Calculated properties

[r2SCAN] CdHgTe2 (11-20) [P3m1], 9.2 Å film: surface energy = 0.17 J/m²
[AM05] Ba2GeSi (010) [Amm2], 5.0 Å film: calculated band gap = 0.00 eV
[PBE+D3(BJ)] GaInSeTe [R3m], 2D sheet, 1 layer: formation energy = -0.28 eV per atom
[PBE] BiPb (110) [P4/mmm], 9.8 Å film: density of states within about 0.2 eV of the Fermi level = 0.614 states/eV per atom
[LDA] HSi3 [P-3m1], 2D sheet, 2 layers: cleavage energy = 0.15 J/m²
[PBE+D3(BJ)] Sn4S5Se3 [P3m1], Al substituting for Sn (site 2 of 4), 1 in 12: calculated widest gap near the Fermi level = 0.386 eV, calculated gap between filled and empty levels = 0.000 eV; vs observed: undoped SnS1.25Se0.75 (alloy, P-3m1): optical gap = 1.71 eV (300 K, piezoreflectance)
[PBE] Al3As3In3P2Sb (10-10) [P31m], 18.6 Å film: ionization energy = 4.80 eV
[PBE+D3(BJ)] alpha-SnO [P4/nmm], Sb substituting for Sn, 1 in 16: lattice constant a = 3.831 Å, lattice constant c = 4.671 Å, mean distance from the doped site to its 4 nearest neighbours = 2.127 Å, change in volume per atom = -2.026 %
[WC] lutetium mononitride [I4/mmm], Hf substitutional on Lu, under -0.8% of biaxial strain in the (001) plane, 6.25% Hf: density of states within about 0.4 eV of the Fermi level = 0.064 states/eV per atom
[PBEsol] fcc La [Fm-3m], (001) surface, 7.7 Å film: surface energy = 0.78 J/m²
[PBE] MoNbSe4 [Cm]: density of states within about 0.2 eV of the Fermi level = 0.552 states/eV per atom
[MACE-MPA-0 (machine-learned potential)] C2SiV [P3m1]: formation energy = -0.06 eV per atom
[rev-vdW-DF2] 2H-SSeW, 2D sheet, 4 layers (remark: doubtful): work function = 3.45 eV
[PBEsol] GaAlN2 [Pmc21], Si substituting for Ga, 1 in 8: substitution energy = 0.71 eV
[PBE] Mo3S8W [Pm], 2D sheet, 1 layer: ionization energy = 5.80 eV
[revPBE] Sc2O3 [R-3c], (0001) surface, 9.6 Å film: calculated band gap = 4.21 eV; vs observed: bulk Sc2O3 (Ia-3): band gap = 6.0 eV (approximate)
[PBEsol] CrB-type CaSi [Cmcm], Ge substituting for Si, 1 in 16: lattice constant a = 4.482 Å, lattice constant b = 10.66 Å, lattice constant c = 3.873 Å, mean distance from the doped site to its 2 nearest neighbours = 2.495 Å, change in volume per atom = 0.251 %
[PET-OMat-S+D3(BJ) (machine-learned potential)] Cd2STe [P3m1]: bulk modulus = 47 GPa
[PBEsol] Cl4MnNa2 (010) [Pbam], 5.9 Å film: magnetic moment = 0.71 μB per atom
[MACE-MPA-0 (machine-learned potential)] vacancy-ordered double perovskite cesium hexaiodostannate(IV), (111) face, 13.3 Å film: surface energy = 0.04 J/m²
[PET-MAD-S 1.6 (machine-learned potential)] AsMg3Sb [Pmm2]: shear modulus (Hill average) = 26.88 GPa, Young's modulus (Hill average) = 66.36 GPa
[MACE-MPA-0 (machine-learned potential)] Y2PBr2Cl [P4/mmm]: elastic constant C44 = 10.48 GPa, highest zone-centre vibration of the computed cell = 234.2 cm⁻¹, energy of mixing from Y2PCl3 and Y2PBr3 in the P4/mmm structure = -10.01 meV/atom
[PBE] Pd2SiGe [P21], (001) surface, 16.1 Å film: work function = 4.58 eV
[RPBE] C4HfTa3 [R-3m], neutral Hf vacancy defect, 32-atom cell, from the pure elements (remark: doubtful: it includes the strain energy of another functional's geometry): formation energy = 5.57 eV